Task: estimate the DFT-r2SCAN result for the (211) surface of HfAu2Zn (space group Fm-3m).
Answer: vacuum work function 4.26 eV

Task: estimate the DFT-r2SCAN result for a (012) slab of Ti$_{3}$Nb$_{2}$Mo (space group P2$_{1}$/m).
Answer: surface energy γ 2.31 J/m2

Q: What does DFT-r2SCAN give for GdIrIn (space group P-62m)?
A: The maximum magnetic moment on an individual atom is 7.09 μB, the saturation magnetic polarisation J$_{s}$ is 0.00 T, the absolute spin polarisation at the Fermi level is 0.00 % and the lowest energy among non-FM spin configurations, referenced to FM is -4 meV per magnetic atom.

Task: estimate the r2SCAN+rVV10 result for AgCu3Ga4Se8 (space group P1).
Answer: compression modulus 70 GPa

Q: What does DFT-r2SCAN give for Cr3Ni5 (space group Cmmm)?
A: The formation energy per atom is 0.03 eV per atom.

Task: estimate the DFT-r2SCAN result for Ru3Ge7 (space group Im-3m).
Answer: formation energy per atom -0.16 eV per atom

Task: estimate the DFT-r2SCAN result for ScAg$_{3}$Zn$_{8}$ (space group Pm$\bar{3}$m).
Answer: D$_{calc}$ 7.67 g/cm³, E$_{hull}$ (compound itself excluded from the hull) 74 meV/atom, cohesion energy 2.13 eV per atom and N(E$_{F}$) 0.47 per eV per atom

Q: What does r2SCAN+rVV10 give for ZrMoN (space group P4/nmm)?
A: The formation energy per atom is -1.33 eV per atom.

Q: What does r2SCAN+rVV10 give for a neutral sulfur vacancy defect in Sc$_{2}$GeS (space group R$\bar{3}$m)?
A: The change in net spin moment caused by a single vacancy is 0.00 μB.

Task: estimate the DFT-r2SCAN result for DyIrAl (space group Pnma).
Answer: volume 18.9 Å³ per atom

Task: estimate the r2SCAN+rVV10 result for PrH$_{2}$I (space group R$\bar{3}$m).
Answer: D$_{calc}$ 5.60 g/cm³ and E$_{hull}$ (compound itself excluded from the hull) -10 meV/atom

Task: estimate the r2SCAN+U result for 6H-caesium manganese fluoride.
Answer: D$_{calc}$ 4.79 g/cm³ and E$_{hull}$ (compound itself excluded from the hull) -17 meV/atom

Q: What does the study of adsorption in HSE06+D4 (starting from r2SCAN's structures) give for a (110) slab of YNi$_{4}$In$_{6}$ (space group I$\bar{4}$2m)?
A: The ΔE$_{ads}$ of H (HSE06-D4) is -0.88 eV, the energy of adsorption of CO from the D4-corrected HSE06 hybrid functional is -2.45 eV and the HSE06-D4 adsorption energy of H relative to that of CO is 1.57 eV.

Task: estimate the DFT-PBEsol result for a (0001) slab of ordered In$_{0.5}$Al$_{0.5}$O (space group R$\bar{3}$m).
Answer: vacuum work function 3.80 eV

Task: estimate the r2SCAN+rVV10 result for a neutral cadmium vacancy defect in Cd$_{3}$TeS$_{2}$ (space group Fdd2).
Answer: change in net spin moment caused by a single vacancy 0.00 μB

Task: estimate the r2SCAN+rVV10 result for Hf$_{5}$Zn$_{3}$ (space group P4/mmm).
Answer: net magnetization 0.00 μB per atom

Task: estimate the r2SCAN+U result for SrCuF$_{4}$ (space group I4/mcm).
Answer: volume 14.1 Å³ per atom
As measured, SrCuF4 (I4/mcm) has a volume of 14.16 Å³/atom (diffraction).

Q: What does r2SCANh give for Ga$_{3}$O$_{3}$(AsO$_{4}$) (space group R3m) (spin-paired calculation)?
A: The formation energy per atom is -1.85 eV per atom.

Task: estimate the DFT-r2SCAN result for a (103) slab of Sc$_{3}$GeS$_{2}$ (space group Immm).
Answer: E$_{ad}$ (intact H$_{2}$, r2SCAN) -0.22 eV

Q: What does r2SCAN+rVV10 give for SrRhBi$_{2}$ (space group Cmcm)?
A: The D$_{calc}$ is 8.91 g/cm³, the E$_{hull}$ (compound itself excluded from the hull) is 47 meV/atom, the cohesion energy is 3.75 eV per atom and the N(E$_{F}$) is 0.39 per eV per atom.

Q: What does r2SCAN+rVV10 give for Y6GaS5 (space group C2/m)?
A: The formation energy per atom is -2.08 eV per atom.

Task: estimate the DFT-PBEsol result for CaRh$_{4}$Ge$_{6}$ (space group I$\bar{4}$2m).
Answer: volume 17.3 Å³ per atom

Task: estimate the r2SCAN, from the Fermi surface result for Ti$_{3}$V$_{2}$Ge$_{3}$ (space group P6$_{3}$/mcm).
Answer: direction-averaged plasma frequency 1.85 eV

Q: What does DFT-r2SCAN give for YNiAl$_{3}$ (space group Pnma)?
A: The shear modulus of elasticity is 66 GPa and the Young's modulus is 163 GPa.

Q: What does DFT-r2SCAN give for a (11$\bar{2}$3) slab of Nb$_{7}$Zn$_{6}$ (space group R$\bar{3}$m)?
A: The surface energy γ is 2.23 J/m2.

Q: What does the study of a defect (r2SCAN, along one configuration coordinate) give for arsenic on the oxygen site in cubic magnesium dioxide?
A: The FWHM of the defect emission band at 300 K is 1.04 eV and the total Huang-Rhys (HR) factor of the defect centre is 102.4.

Task: estimate the evGW0 from r2SCAN result for ZrSnO$_{4}$ (space group Cmmm).
Answer: evGW0 direct band gap 4.59 eV

Task: estimate the r2SCAN+rVV10 result for the (130) surface of Ba2MgP2 (space group Cmc21).
Answer: ionization potential 3.17 eV

Task: estimate the DFT-r2SCAN result for NiIr$_{3}$ (space group I4/mmm).
Answer: net magnetization 0.32 μB per atom

Task: estimate the r2SCAN+D4 result for CdZn$_{7}$P$_{8}$Se$_{8}$S$_{16}$ (space group C2).
Answer: D$_{calc}$ 3.80 g/cm³ and E$_{hull}$ (compound itself excluded from the hull) 11 meV/atom

Q: What does DFT-r2SCAN give for Sc$_{4}$Co$_{3}$Cu (space group P4/mmm)?
A: The formation energy per atom is -0.30 eV per atom.

Q: What does DFT-r2SCAN give for Ca$_{2}$AgSbO$_{6}$ (space group P2$_{1}$/c)?
A: The net magnetization is 0.00 μB per atom.